hybrid DFT (HSE06) predicts that Be₃Hg₃SeTe₅ in P3m1 (+2% strain along the [0001] axis, no transverse cell relaxation) has a calculated bandgap energy of 0.24 eV.
DFT (PBEsol) gives AgTi₂Zr₂ in Cmmm a density of states within about 0.2 eV of the Fermi energy of 1.084 states/eV per atom, an isotropic shear modulus μ (Hill approximation) of 41.27 GPa, an E_Hill of 110.0 GPa, a Poisson's ratio from the Hill-averaged bulk and shear moduli of 0.333, an isotropic aggregate VP of 4.916 km/s and a polycrystalline shear wave velocity of 2.462 km/s.
SCAN gives Hf2Se3 in R-3 (remark: doubtful: it includes the strain energy of another functional's geometry) an E_f of -1.36 eV/atom.
hybrid DFT (HSE06) gives tellurium (Te) in R3̄ a mean atomic volume of 38.2 Å³/atom. In experiments on Te (P3121), the volume is 33.99 Å³/atom (diffraction).
r²SCAN+rVV10 gives Cr₃MnSe₈ in R3̄m a density of states within about 0.4 eV of the Fermi energy of 0.440 states/eV per atom, a spin polarisation near the Fermi level of 52.07 % and a maximum local spin moment of 3.329 μ_B.
PET-OMAD-S (machine-learned potential) gives Cd4BeSTe4 in R3m an E_f of -0.36 eV/atom.
DFT-LDA predicts that HgNa₂Se₄Sn in I4̄2m has a calculated bandgap energy of 1.11 eV.
PET-OMAD-S (machine-learned potential) predicts that CaAg2Ge2 in I4/mmm (+4.5% biaxial strain in the (001) plane) has a total energy per atom referenced to zero strain of 20.00 meV/atom and an average in-plane stress (tensile positive) of 3.464 GPa.
hybrid DFT (HSE06) gives SbSc₄Te₄ in C2/m (uniaxially strained by -2% along [001]) a calculated bandgap energy of 0.00 eV.
DFT (PBEsol) predicts that Fe₅Ge₂ in Ibam (+2% biaxial strain parallel to (001), zero out-of-plane strain) has a density of states within about 0.4 eV of the Fermi energy of 0.863 states/eV per atom, a spin polarisation near the Fermi level of -22.54 %, a maximum local spin moment of 2.419 μ_B, a total energy per atom referenced to zero strain of 10.47 meV/atom and an average in-plane stress (tensile positive) of 6.523 GPa.
MACE-MPA-0 (machine-learned potential) predicts that C₄MoV₃ in P4/mmm has a mean atomic volume of 9.4 Å³/atom.
hybrid DFT (HSE06) predicts that gadolinium stannate (Gd₂Sn₂O₇) in C2/m has a total magnetic moment per atom of 1.27 μB per atom.